At the r²SCAN+rVV10 level, half-Heusler TiRhSb (space group F-43m) shows a volume of 19 Å³ per atom.
At the r2SCAN level, SrLaCu4 (space group P6/mmm) shows a volume of 21 Å³ per atom.
At the r2SCAN level, NaRa3SbO6 (space group Cmcm) shows a volume of 19 Å³ per atom.
According to r2SCAN, NaPa9 (space group C2/m) has a volume of 25 Å³ per atom.
At the r2SCAN level, AgRhF4 (space group P21/c) shows a volume of 13 Å³ per atom.
According to r2SCAN, BaCu2 (space group P6/mmm) has a volume of 25 Å³ per atom.
According to r2SCAN, PtZnSn (space group F-43m) has a volume of 20 Å³ per atom.
According to PBE, CaNbN2 (space group R-3m) has a volume of 12 Å³ per atom.
According to PBE, Ir2BeB2 (space group I4/mmm) has a volume of 10 Å³ per atom.
At the PBE level, LiLaSn (space group F-43m) shows a volume of 32 Å³ per atom.
At the r2SCAN level, ZnRh3Te6 (space group P-31m) shows a volume of 24 Å³ per atom.
At the r2SCAN level, Rb2Te2S (space group Cc) shows a volume of 38 Å³ per atom.
According to r2SCAN, PdPt5Sn2 (space group I4mm) has a volume of 16 Å³ per atom.
According to r²SCAN+rVV10, HfBeBi (space group P4/nmm) has a volume of 21 Å³ per atom.
At the r²SCAN+rVV10 level, ThRh3Si2 (space group P6/mmm) shows a volume of 16 Å³ per atom.
At the r2SCAN level, LaPd2Si (space group Pnma) shows a volume of 19 Å³ per atom.
At the r2SCAN level, CaLa2TiO6 (space group P21/c) shows a volume of 14 Å³ per atom.
At the r2SCAN level, Nb5GaSn3 (space group P63/mcm) shows a volume of 19 Å³ per atom.
According to r2SCAN, BaTa2O6 (barium metatantalate) (space group P4/mmm) has a volume of 14 Å³ per atom.
According to HSE06, ZnBeTe2 (space group I-42d) has a volume of 25 Å³ per atom.
At the r2SCAN level, spinel magnesium gallium oxide shows a volume of 10 Å³ per atom.
According to PBEsol, ZrRe53 (space group P-6m2) has a volume of 15 Å³ per atom.
At the r²SCAN+rVV10 level, Bi5SbO8(PO4)2 (space group P2) shows a volume of 13 Å³ per atom.
According to r2SCAN, CoNiSb (space group Cmcm) has a volume of 14 Å³ per atom.
According to r²SCAN+rVV10, K2LiTlCl6 (space group Fm-3m) has a volume of 26 Å³ per atom.
In the lab, Li3BiO3 (P-1) shows a volume of 12.51 Å³/atom (diffraction). At the r²SCAN+D4 level, Li3BiO3 (space group P-3) shows a volume of 14 Å³ per atom.
At the PBE level, LaThTc3Os (space group P-3m1) shows a volume of 19 Å³ per atom.
At the r2SCAN level, BaAcAl6H (space group Pm) shows a volume of 22 Å³ per atom.
According to r2SCAN, LaRh6AlGe3 (space group P-6m2) has a volume of 16 Å³ per atom.
At the r2SCAN level, ZrTa3C4 (space group Cmmm) shows a volume of 12 Å³ per atom.
According to r2SCAN, Li4Sr3AlP2 (space group R3m) has a volume of 24 Å³ per atom.
At the r²SCAN+rVV10 level, Cs2Rb3Sc5O10 (space group C2/m) shows a volume of 15 Å³ per atom.